Computed values

At the r2SCAN meta-GGA level, tetragonal CsIn<sub>3</sub> (I-4m2, #119) shows an atomic volume of 35.9 Å³ per atom. When CsIn3 (I-4m2) is measured, the volume is 34.77 Å³/atom (diffraction). At the r2SCAN meta-GGA level, a neutral O monovacancy (next to 2 Cr) in trigonal Ba<sub>3</sub>ZrCr<sub>2</sub>O<sub>9</sub> (P-3m1, #164) (30-atom supercell) shows a DOS within ~0.4 eV of E<sub>F</sub> of 0.304 states/eV per atom, a spin polarization near E<sub>F</sub> of 100 %, a net μ<sub>spin</sub> per cell of 10 μB and a largest local magnetic moment (spin contribution) of 2.165 μB. According to r²SCAN+D3(BJ), orthorhombic CaAg<sub>2</sub>SiSe<sub>4</sub> (I222, #23) has an atomic volume of 23.7 Å³ per atom. At the r2SCAN meta-GGA level, a (1 1 0) slab of tetragonal Ti<sub>2</sub>Nb<sub>2</sub>CN<sub>3</sub> (P4mm, #99) (film thickness 10.8 Å) shows a mean nearest-neighbor separation of 2.092 Å, a film thickness (nucleus to nucleus) of 9.168 Å and a min. internuclear distance of 2.003 Å. At the r2SCAN meta-GGA level, a (100)-oriented film of ZrRu<sub>2</sub>Si<sub>2</sub> (film thickness ~8 Å, plane indexed on the ordered lattice, Co replacing the outermost Ru atoms) shows a work function of 4.59 eV. At the r²SCAN+rVV10 level, Sb substituting for Sn (site 1 of 2) in Zr2TiSn2Se10 (P3m1) (1 in 6) shows a ΔE<sub>sub</sub> of 0.89 eV. At the DFT (PBEsol) level, a neutral W monovacancy (site 1 of 3) in trigonal VWN<sub>2</sub> (P3m1, #156) (48-atom supercell) shows a DOS within ~0.4 eV of E<sub>F</sub> of 0.384 states/eV per atom. At the DFT (PBEsol) level, monoclinic Zr<sub>3</sub>Ti<sub>2</sub>NbNi<sub>9</sub> (Cm, #8) shows a heat of formation of -0.29 eV per atom.